6R-tantalum disulphide in R3m, rhombohedral, In_Ta (site 1 of 2), 1 of 8 replaced; r2SCAN+rVV10; lattice constant a: 3.398 angstrom; c-axis length: 35.86 angstrom; mean dopant–neighbour distance over the 6 closest atoms: 2.552 angstrom; change in cell volume per atom: 2.973 %
InGaS3 in P61; r²SCAN; lattice constant a: 6.777 angstrom; c-axis length: 18.06 angstrom [observed: a = 6.6, c = 17.9 Å (hexagonal, single crystal, 100 K, single-crystal X-ray diffraction)]
spinel Mg2O4V, P_O, 1 of 16 replaced; GGA-PBEsol; lattice constant a: 8.459 angstrom; mean dopant–nearest-neighbour distance: 2.032 angstrom; change in cell volume per atom: 4.738 %
keithconnite (Pd20Te7), Al_Pd (site 1 of 4), 1 of 20 replaced; r²SCAN; lattice constant a: 12.04 angstrom; c-axis length: 11.28 angstrom; mean dopant–neighbour distance over the 10 closest atoms: 2.735 angstrom; change in cell volume per atom: 1.466 %
CaCdI4 in C2/m, monoclinic; r2SCAN+D3(BJ); lattice constant a: 15.89 angstrom; b-axis length: 4.356 angstrom; c-axis length: 7.562 angstrom
graphite (C) in P63/mmc, Cl substituting for C (site 2 of 2), 6.25% Cl; r2SCAN+rVV10 (remark: doubtful: the cell's symmetry or starting geometry may have kept it from a lower structure); lattice constant a: 2.531 angstrom; c-axis length: 6.666 angstrom; mean dopant–neighbour distance over the 3 closest atoms: 1.670 angstrom; change in cell volume per atom: 6.108 %
AgGa2Nb in P4/mmm, tetragonal, Zn_Ga, 1 of 16 replaced; r²SCAN; lattice constant a: 4.131 angstrom; c-axis length: 3.784 angstrom; mean dopant–neighbour distance over the 12 closest atoms: 2.829 angstrom; change in cell volume per atom: -0.177 %
calcium pyroniobate (Ca2Nb2O7) in Fd-3m, cubic, C_O (next to 4 Ca), 1 of 28 replaced; r²SCAN; lattice constant a: 10.48 angstrom; mean dopant–neighbour distance over the 4 closest atoms: 2.394 angstrom; change in cell volume per atom: 1.008 %
Zr5BSn3 in P63/mcm, In substituting for Sn, 1 in 12; r²SCAN; lattice constant a: 8.553 angstrom; c-axis length: 5.833 angstrom; mean dopant–neighbour distance over the 13 closest atoms: 3.217 angstrom; change in cell volume per atom: 0.173 %
BaLaNO in Pca21, orthorhombic; HSE06; lattice constant a: 7.345 angstrom; b-axis length: 8.533 angstrom; c-axis length: 6.016 angstrom; ρ: 5.395 g/cc; average nearest-neighbor distance ⟨dNN⟩: 2.445 angstrom; shortest interatomic distance: 2.388 angstrom
Pt2Sn in I4/mmm, tetragonal; r²SCAN; lattice constant a: 3.957 angstrom; c-axis length: 7.386 angstrom
Ru4Ir in R-3m, Pt substituting for Ir, 1 in 7; r²SCAN; lattice constant a: 2.685 angstrom; c-axis length: 32.93 angstrom; mean dopant–neighbour distance over the 12 closest atoms: 2.720 angstrom; change in cell volume per atom: 0.219 %
Al2Au3NiZr2 in P3m1, trigonal, Ti_Zr (next to 6 Al, 7 Au and 1 Ni), 12.5% Ti substitution; r²SCAN; lattice constant a: 4.341 angstrom; c-axis length: 8.489 angstrom; mean dopant–neighbour distance over the 14 closest atoms: 3.068 angstrom; change in cell volume per atom: -0.880 %
CeFe2P2 in I4/mmm, tetragonal, La_Ce, 1 of 5 replaced; r²SCAN; lattice constant a: 3.787 angstrom; c-axis length: 10.40 angstrom; mean dopant–neighbour distance over the 16 closest atoms: 3.157 angstrom; change in cell volume per atom: 1.639 %
BiCa5Si2 in Fmmm, orthorhombic; r²SCAN; lattice constant a: 11.03 angstrom; b-axis length: 11.03 angstrom; c-axis length: 14.96 angstrom
Y2BiO2 in I4/mmm, Cr substituting for Bi, 1 in 5; r²SCAN; lattice constant a: 3.905 angstrom; c-axis length: 13.47 angstrom; mean dopant–neighbour distance over the 20 closest atoms: 3.663 angstrom; change in cell volume per atom: 1.730 %